DFT results

When Sr4MnPdO8 [Cmmm] is calculated with r2SCAN, the density is 5.71 g/cm³, the energy above competing phases is 23 meV/atom, the cohesive energy is 5.06 eV/atom and the states at Fermi level is 0.10 per eV per atom.
When Tl3BSe3 [P21/m] is calculated with HSE06, the calculated band gap is 1.50 eV.
When BaSrTa2O7 [Immm] is calculated with r2SCAN+rVV10, the bulk modulus is 137 GPa.
We ran r2SCAN on FeV2S4 [C2/m] and found that its energy of the cheapest swap of two unlike atoms is 0.07 eV.
We ran r2SCAN on EuGaSi [P-6m2] and found that its elongation of the equilibrium shape is 1, its flatness of the equilibrium shape is 1.03, its share of the equilibrium shape on its main form of face is 94 %, its mean surface energy of the equilibrium shape is 0.867 J/m², its formation energy of a 5 nm particle is -0.485 eV per atom and its sphericity of the equilibrium shape is 0.90.
When ordered Hf0.5Zr0.5B2 [Pmmm] is calculated with r2SCAN, the shear modulus is 245 GPa and the Young's modulus is 554 GPa. Experiment gives Hf0.5Zr0.5B2 (alloy, P6/mmm) a Young's modulus of 528.2 GPa (98% dense, micro-indentation).
When Ag8BiGa7O16 [C2/m] is calculated with r2SCANh, the magnetic moment is 0.00 μB/atom.
We ran r2SCAN+rVV10 on BaHgO2 [R-3m] and found that its shear modulus is 9 GPa and its Young's modulus is 25 GPa.
We ran r2SCAN, of the electrons alone, at long wavelengths on Zr3WN6 [Cmc21] and found that its refractive index is 2.952 and its birefringence is 0.197.
We ran r2SCAN on Na2La2Pd24As16O [Amm2] (without spin polarization) and found that its volume is 17.0 Å³/atom.
We ran r2SCAN+rVV10 on La4Sn3 [I-43d] and found that its elongation of the equilibrium shape is 1, its flatness of the equilibrium shape is 1, its mean surface energy of the equilibrium shape is 1.08 J/m², its formation energy of a 5 nm particle is -0.665 eV per atom, its sphericity of the equilibrium shape is 0.99 and its share of the equilibrium shape on {100} is 11.3 %.
We ran r2SCAN+U on the (10-10) face of wurtzite CoO and found that its adsorption energy of H on an anion is -0.09 eV.
We ran r2SCAN+rVV10 on Ge3Se4 [P212121] and found that its bulk modulus is 19 GPa.
We ran r2SCAN on the (010) face of FeCo6In3 [P21/m] and found that its work function is 4.53 eV.
We ran r2SCAN on Ga4NbO8 [C2/m] and found that its largest atomic moment is 0.26 μB, its magnetisation is 0.00 T and its lead of parallel spins over the best other order is -22 meV per magnetic atom.
When the (11-1) face of SnC6P2H18Cl4 [P21/c] is calculated with r2SCAN+rVV10, the surface energy is 0.14 J/m2.
We ran r2SCAN on the (151) face of MnFeB3 [Cmcm] and found that its work function is 4.64 eV.
When Lu2Mn3Sb3O14 [C2/m] is calculated with r2SCAN+U, the volume is 11.9 Å³/atom.
We ran r2SCAN on the (112) face of Sr3PbCl8 [I4/mmm] and found that its ionization potential is 7.45 eV.
When Sr5Si2P [I4/mcm] is calculated with r2SCAN, the volume is 30.9 Å³/atom.
We ran r2SCAN+rVV10 on InSbTe3 [P21/m] and found that its volume is 32.2 Å³/atom.
We ran r2SCAN+rVV10 on the (110) face of ordered AlSb0.5P0.5 [I-42d] and found that its surface energy is 0.91 J/m2.
We ran r2SCAN on LaGdAl4 [F-43m] and found that its density is 5.21 g/cm³, its energy above competing phases is 21 meV/atom, its cohesive energy is 4.25 eV/atom and its states at Fermi level is 0.44 per eV per atom.
We ran r2SCAN+rVV10, averaged at 300 K on NaScSnO4 [Pmc21] and found that its mean hole mass is 6.24 mₑ.